Calculated properties

crystal & symmetry & case & functional & remark & calculated energy gap [eV] & measured \\
\hline
rhombohedral YCl & R$\bar{3}$m, rhombohedral & - & LDA & - & 0.00 & - \\
hexagonal CaCuSb & P6$_3$/mmc, hexagonal & same cell size and shape as CaCuAs & HSE06 & - & 0.00 & - \\
ZrTiTe4 & P2/m & +5.4% shear strain between [010] and [100] & LDA & - & 0.00 & - \\
SrCaAlGa & F-43m & - & HSE06 & - & 0.00 & - \\
hexagonal Ta$_4$ZnGeC$_2$ & P$\bar{6}$m2, hexagonal & - & r2SCAN & - & 0.00 & - \\
CsCaCO3F & P-6m2 & on the lattice of CsSrCO3F & PBE0 & - & 6.60 & - \\
zinc-blende GaN & F$\bar{4}$3m, cubic & - & PBEsol & - & 1.70 & band gap = 3.3 eV (zincblende, 0 K, direct) \\
monoclinic MgIn$_2$GeN$_4$ & Pm, monoclinic & - & r2SCAN & - & 0.68 & - \\
rhombohedral CsRbSrS$_2$O$_8$ & R3m, rhombohedral & - & HISS & - & 8.59 & - \\
orthorhombic BaSrCdAs$_2$ & Cmc2$_1$, orthorhombic & - & r2SCAN & - & 0.97 & - \\
hexagonal TiNb$_2$N$_3$ & P6$_3$/mmc, hexagonal & - & HSE06 & - & 0.00 & - \\
trigonal HfV$_2$S$_3$Se$_3$ & P3m1, trigonal & same cell size and shape as HfSn$_2$S$_3$Se$_3$ & EV93 & - & 0.00 & - \\
cubic TiV$_3$C$_4$ & Pm$\bar{3}$m, cubic & - & HSE06 & - & 0.00 & - \\
trigonal CGe$_3$Si$_8$ & P3m1, trigonal & - & HSE06 & - & 0.00 & - \\
HInSe2 & R3m & - & DSH & - & 2.49 & - \\
hexagonal ScZrN & P$\bar{6}$m2, hexagonal & under biaxial strain of -0.75% in the (11$\bar{2}$0) plane & HSE06 & - & 0.00 & - \\
trigonal MgCdZn$_2$S$_4$ & P3m1, trigonal & - & WC & - & 1.54 & - \\
delafossite CuGaO$_2$ & - & uniaxial strain ε = -0.8% along [0001] & PBEsol & - & 0.98 & unstrained CuGaO2 (R-3m): band gap = 2.55 eV (powder, optical absorption) \\
Cu2HgGeS2Te2 & Fmm2 & +0.8% biaxial strain in the (010) plane & HSE06 & doubtful & 0.57 & - \\
tetragonal SrIn$_2$ & P4/nmm, tetragonal & - & r2SCAN+D3(BJ) & - & 0.00 & - \\
CuCdGaTe3 & Cm & - & HSE06 & - & 0.95 & - \\
Cs2RbTlPd2S4 & Cm & +3.38% shear strain between [001] and [010] & HSE06 & - & 2.18 & - \\
BeZn2SeS2 & P3m1 & - & DSH & - & 3.66 & - \\
V2MnIr3 & P4/mmm & - & PBEsol+DMFT & - & 0.00 & - \\
orthorhombic Mg$_6$Cu$_2$AuBi$_3$ & Immm, orthorhombic & - & HSE06 & - & 0.00 & - \\
rhombohedral In$_5$AlN$_6$ & R3, rhombohedral & - & r2SCAN+D3(BJ) & - & 0.63 & - \\
monoclinic Sc$_3$BiSeTe$_5$ & Cm, monoclinic & under biaxial strain of +2% in the (100) plane & M05-2X & - & 3.51 & - \\
rhombohedral RbO$_3$Cl & R3m, rhombohedral & same cell size and shape as CsO$_3$Cl & HSE06 & - & 6.97 & - \\
cubic Y$_2$Sc$_6$C & Fm$\bar{3}$m, cubic & - & HSE06 & - & 0.00 & - \\
trigonal SrSc$_2$HfO$_6$ & P$\bar{3}$m1, trigonal & - & vdW-DF-cx & - & 3.25 & - \\
tetragonal Ga$_2$PBi & P$\bar{4}$m2, tetragonal & - & HSE06 & - & 0.00 & - \\
Sn3SiGe4 & Amm2 & - & r2SCAN & - & 0.00 & - \\